Ca3S2Se (P-6m2) by PBEsol => lattice constant a 3.988 angstrom, c-axis lattice parameter 10.27 angstrom, density ρ 3.092 g/cm³, ⟨d_NN⟩ 2.843 angstrom
zinc indium selenide (I-42m), on the lattice of CdIn2Se4 by HSE06@PBE => computed smallest direct gap 1.523 eV [observed: ZnIn2Se4 (I-42m): band gap = 1.82 eV (film, 293 K, optical absorption)]
Fe₂RhCo (P4/mmm), +1.12% shear strain between [100] and [001] by vdW-DF-C09 => magnetization M 2.1 μB/atom
ZrSeS (P3m1), on the lattice of SnSeS by vdW-DF2 => CBM effective mass 0.95 m₀
SbTaC₂ (R3m) by PBE+D3(BJ) => computed smallest direct gap 1.500 eV
Cd₂Zn₃Se₄Te (Imm2), +1.5% biaxial strain in the (001) plane by PBE => strain energy 1.909 meV atom⁻¹, average in-plane stress (σ_xx + σ_yy)/2 (tensile > 0) 0.816 GPa
YSc₂AlN₄ (I-4m2), +0.75% uniaxial strain along [100] by PBE => average volume per atom 12 Å³ per atom
CaH2GeO4 (I-42d) by r²SCAN => formation energy from the elements -2.0 eV atom⁻¹